Q: What does r2SCAN meta-GGA give for TiSiO4 (Cc)?
A: The volume is 20.5 Å³/atom.

Task: estimate the r²SCAN+rVV10 result for PtNi3Si4 (Pm, #6).
Answer: volume 12.6 Å³/atom

Task: estimate the PET-OMat-S+D3(BJ) (machine-learned potential) result for MoSSe (P-6m2, #187) (P-6m2 site ordering, fraction of unlike pairs = 35%).
Answer: volume 18.5 Å³/atom

Experimentally, ZnS (P63mc) has a volume of 19.71 Å³/atom (8-layer polytype, diffraction).
Q: What does DFT (PBEsol) give for 8H-ZnS (P63mc, #186)?
A: The volume is 19.2 Å³/atom.

Q: What does DFT (PBE) give for HfTiSiGe (Pmm2, #25) (external pressure of 4 GPa)?
A: The volume is 16.4 Å³/atom.

Task: estimate the DFT-LDA result for In5AlN6 (P3m1).
Answer: volume 14.5 Å³/atom

In the lab, BaFBr (P4/nmm) at ambient pressure shows a volume of 25.20 Å³/atom (diffraction).
Q: What does SevenNet-0+D3(BJ) (machine-learned potential) give for BaFBr (F-43m) (at 4 GPa)?
A: The volume is 26.9 Å³/atom.

Q: What does r²SCAN+D4 give for BiCl (C2/m, #12)?
A: The volume is 31.5 Å³/atom.

Task: estimate the GFN1-xTB (tight binding) result for ordered GaP0.2As0.8 (I-4, #82).
Answer: volume 23.7 Å³/atom

In the lab, Nb3Sn (Pm-3n) shows a volume of 18.42 Å³/atom (diffraction).
Task: estimate the DFT (PBEsol) result for cubic Nb3Sn.
Answer: volume 18.2 Å³/atom

In experiments on Ni2CuSn (Fm-3m) at ambient pressure, the volume is 13.05 Å³/atom (diffraction).
Q: What does DFT (PBEsol) give for Ni2CuSn (F-43m, #216) (external pressure of 4.5 GPa)?
A: The volume is 12.6 Å³/atom.

Q: What does PET-MAD-S 1.6 (machine-learned potential) give for Nb3Mo3C2N4 (P-3m1, #164)?
A: The volume is 10.7 Å³/atom.

Task: estimate the DFT (PBE) result for Li2TaNbO6 (R3, #146) ((0001) plane strained biaxially by +1.5%).
Answer: volume 11.8 Å³/atom

In the lab, unstrained Mn3GaN (Pm-3m) shows a volume of 11.85 Å³/atom (diffraction).
Q: What does MACE-MPA-0 (machine-learned potential) give for Mn3GaN (Pm-3m, #221) ((001) plane strained biaxially by +0.5%)?
A: The volume is 11.1 Å³/atom.

Q: What does PET-OMAD-S (machine-learned potential) give for Ru2NiGe2Si (P3m1) (at 3 GPa)?
A: The volume is 12.6 Å³/atom.

As measured, HfO2 (P21/c) has a volume of 11.53 Å³/atom (diffraction).
Task: estimate the DFT (PBE) result for HfO2 (P42/nmc).
Answer: volume 11.4 Å³/atom

Task: estimate the PET-OMAD-S (machine-learned potential) result for Sc4GaAl3N8 (Pm, #6) (uniaxial strain ε = -2% along [100]).
Answer: volume 9.8 Å³/atom

Task: estimate the PET-OMat-S (machine-learned potential) result for Cd2SnGeAs4 (Aem2, #39).
Answer: volume 28.2 Å³/atom

In the lab, KI (Fm-3m) shows a volume of 43.78 Å³/atom (diffraction).
Task: estimate the DFT (PBEsol) result for KI (Cmcm).
Answer: volume 40.4 Å³/atom

Q: What does SevenNet-0+D3(BJ) (machine-learned potential) give for Be2ZnCd3Se6 (P1, #1)?
A: The volume is 23.2 Å³/atom.

Task: estimate the PBE+D3 result for Al2B2N3Sb (Pmm2, #25).
Answer: volume 14.5 Å³/atom

Experimentally, unstrained ThGa (Pnma) has a volume of 25.58 Å³/atom (diffraction).
Task: estimate the r2SCAN meta-GGA result for ThGa (Pnma, #62) (uniaxial strain ε = +0.75% along [001]).
Answer: volume 25.8 Å³/atom

In experiments on Ba2CuWO6 (I4/m), the volume is 13.37 Å³/atom (diffraction).
Q: What does MACE-MPA-0 (machine-learned potential) give for Ba2CuWO6 (I4/mmm, #139)?
A: The volume is 14.2 Å³/atom.

In experiments on LiZnP (F-43m), the volume is 16.08 Å³/atom (diffraction).
Task: estimate the PET-OMat-S (machine-learned potential) result for Nowotny–Juza LiZnP.
Answer: volume 15.8 Å³/atom